According to HSE06 hybrid DFT, Y5InN6 (space group P2/m, monoclinic) (remark: without LO-TO splitting) has a top zone-centre optical mode of 592 cm⁻¹. According to r2SCAN meta-GGA, Sn2Ge3C (space group P3m1, trigonal) (-1.2% isotropic strain within the (10-10) plane) (remark: without LO-TO splitting) has a top zone-centre optical mode of 610 cm⁻¹. At the DFT (PBEsol) level, gamma-Ge3N4 (space group Fd-3m) (remark: without LO-TO splitting) shows a top zone-centre optical mode of 826 cm⁻¹. In experiments on it, the highest zone-centre phonon is 854 cm⁻¹ (polycrystal, Raman). According to DFT (PBEsol), Na2CrSnI6 (space group R3) (remark: without LO-TO splitting) has a top zone-centre optical mode of 164 cm⁻¹. At the rVV10 level, ZrSn2S5Se (space group P3m1) (-1.6% biaxial strain in the (0001) plane) (remark: without LO-TO splitting) shows a top zone-centre optical mode of 337 cm⁻¹. At the DFT (PBEsol) level, Ca2CdZn3Se6 (space group P3m1) (remark: without LO-TO splitting) shows a top zone-centre optical mode of 281 cm⁻¹. At the PET-OMat-S (machine-learned potential) level, wurtzite boron monophosphide (ε_[11-20] = -1.6%, uniaxial) (remark: without LO-TO splitting) shows a top zone-centre optical mode of 815 cm⁻¹. Experiment gives unstrained BP (zinc blende, F-43m) a highest zone-centre phonon of 794 cm⁻¹ (300 K, Raman scattering). According to r2SCAN meta-GGA, Mg2Y2LuIn (space group P-3m1, trigonal) (remark: without LO-TO splitting) has a top zone-centre optical mode of 242 cm⁻¹. At the PET-OMat-S (machine-learned potential) level, RuCu2Al3 (space group P4/mmm) (remark: without LO-TO splitting) shows a top zone-centre optical mode of 387 cm⁻¹. At the r2SCAN meta-GGA level, CdInGaSe2Te2 (space group C2) (at 3 GPa) (remark: without LO-TO splitting) shows a top zone-centre optical mode of 248 cm⁻¹. According to r2SCAN meta-GGA, SrO3 (space group Aea2, orthorhombic) (under 15 GPa pressure) (remark: without LO-TO splitting) has a top zone-centre optical mode of 961 cm⁻¹. At the r2SCAN meta-GGA level, LuZnSn2 (space group P4/nmm, tetragonal) (remark: without LO-TO splitting) shows a top zone-centre optical mode of 166 cm⁻¹.